Computed values

compound, space group, case, method, remark, result, experiment
As1 Br2 Sb1 Sr4, P21/m, -, AM05, -, calculated lowest direct band-gap energy E_dir 1.219 eV, -
zinc antimonate, P-31m, -, hybrid DFT (HSE06), -, calculated lowest direct band-gap energy E_dir 3.334 eV, "ZnSb2O6 (P42/mnm): band gap 3.35 eV (powder, UV-vis diffuse reflectance)"
ZrSnTe4, Cmc21, +2.25% uniaxial strain along [010], B1WC, -, calculated lowest direct band-gap energy E_dir 1.013 eV, -
C3 Cl1 N1, P21/m, -, HSE06+D3, -, calculated lowest direct band-gap energy E_dir 5.233 eV, -
ScBr3, P63/m, -, hybrid DFT (HSE06), -, calculated lowest direct band-gap energy E_dir 3.674 eV, "ScBr3 (R-3): optical gap 3.5 eV (p to d band edge, approximate, optical absorption)"
Hf2 O8 Ti1 Zr1, C2/m, -, evGW0@r2SCAN, -, calculated lowest direct band-gap energy E_dir 4.809 eV, -
wolframite-type gallium tantalate, -, -2% (010) biaxial strain, DFT-PBEsol, -, calculated lowest direct band-gap energy E_dir 3.795 eV, -
F6 Hg1 Sn1, R-3, -, GW (G₀W₀@HSE06), -, calculated lowest direct band-gap energy E_dir 6.381 eV, -
I1 K1 Ni1 O6, P312, "uniaxial [0001] strain of +2.4%, laterally clamped", hybrid DFT (HSE06), -, calculated lowest direct band-gap energy E_dir 3.256 eV; median optical transition energy E_med 6.403 eV; strain energy per atom 1.423 meV/atom; uniaxial stress σ (positive in tension) 1.361 GPa, -
magnesium orthogermanate, Imma, -, DFT-PBEsol, -, calculated lowest direct band-gap energy E_dir 3.046 eV, "Mg2GeO4 (spinel, Fd-3m): optical gap 5.1 eV (film, spectroscopic ellipsometry)"
Ba2 Pb1 Te3, P-3m1, -2% (0001) biaxial strain, hybrid DFT (HSE06), -, "calculated lowest direct band-gap energy E_dir 2.453 eV; direction-averaged hole mass mh (harmonic mean) 0.609 m_0; strain energy per atom 5.253 meV/atom; average in-plane normal stress (+ tensile, − compressive) -1.000 GPa", -
Hg1 In1 La1 S3, Cmcm, -, N12, -, calculated lowest direct band-gap energy E_dir 1.058 eV, -
digallium pentatelluride, I4/m, -, DFT-PBEsol, -, calculated lowest direct band-gap energy E_dir 0.727 eV, "Ga2Te5 (I4/m): smallest direct gap 1.36 eV (film, optical absorption corrected for scattering)"
C6H2F4, P21/c, at 4 GPa, DD-RSH-CAM, -, calculated lowest direct band-gap energy E_dir 7.305 eV, -
lithium metasilicate, Cmc21, -, hybrid DFT (HSE06), -, calculated lowest direct band-gap energy E_dir 7.534 eV, -
C18H12IN3O3, P-1, -, GW (G₀W₀@r2SCAN), -, calculated lowest direct band-gap energy E_dir 4.159 eV, -
C10H12N2, Cc, at 0.5 GPa, r2SCAN0, -, calculated lowest direct band-gap energy E_dir 4.756 eV, -
hexaiododisilane, R-3, -, vdW-DF2, -, calculated lowest direct band-gap energy E_dir 2.198 eV, -
Cd3MgO4, Cmmm, -, DFT (r2SCAN), -, calculated lowest direct band-gap energy E_dir 0.448 eV, -
C30H32N2O2, P-1, external pressure of 2 GPa, HSE06+D3(BJ), doubtful: the cell isn't fully relaxed, calculated lowest direct band-gap energy E_dir 1.522 eV, -
O4 S3 Te1 Ti4, I4mm, at the lattice parameters of Zr4O4TeS3, HSE06+D3(BJ), -, calculated lowest direct band-gap energy E_dir 0.827 eV; median optical transition energy E_med 3.188 eV, -
S8 Sn3 Ti1, P3m1, +1% uniaxial strain parallel to [1-100], HSE06+D3(BJ), -, calculated lowest direct band-gap energy E_dir 1.438 eV, -
Ba2In2O5, Ima2, +1% biaxial strain in the (001) plane, B1WC, -, calculated lowest direct band-gap energy E_dir 2.018 eV, "Ba2In2O5 (Ima2): optical gap 2.94 eV (at an unstated temperature, by diffuse reflectance spectroscopy, on a polycrystal)"
Bi7PS12, Pm, -, HSE06+D3, -, calculated lowest direct band-gap energy E_dir 1.417 eV, -
MoWN4, P-6m2, "+3% biaxial strain in the (11-20) plane, other dimensions held", hybrid DFT (HSE06), -, "calculated lowest direct band-gap energy E_dir 1.351 eV; direction-averaged hole mass mh (harmonic mean) 0.385 m_0; strain energy per atom 51.20 meV/atom; average in-plane normal stress (+ tensile, − compressive) 27.72 GPa", -
Sc2C3N6, R-3c, at 2.5 GPa, DFT (r2SCAN), -, calculated lowest direct band-gap energy E_dir 3.718 eV, -
C6H2I4, P21/c, -, HSE06+D3(BJ), -, calculated lowest direct band-gap energy E_dir 3.523 eV; direction-averaged hole mass mh (harmonic mean) 1.314 m_0, -
calcium peroxide, Pna21, -, DD-r2SCANH, -, calculated lowest direct band-gap energy E_dir 7.433 eV, -
Nb1 Se4 Y1, C2/c, "under biaxial strain of +2.25% in the (100) plane, other dimensions fixed", hybrid DFT (HSE06), -, calculated lowest direct band-gap energy E_dir 0.920 eV, -
Al2 In1 N4 Y1, P3m1, -, M06-2X, -, calculated lowest direct band-gap energy E_dir 5.181 eV, -
In4 S4 Si1, Cc, -, PBE0, -, calculated lowest direct band-gap energy E_dir 1.618 eV, -
C4H4GaI3N2, P-1, -3.6% (010) biaxial strain, vdW-DF-C09, -, calculated lowest direct band-gap energy E_dir 1.987 eV, -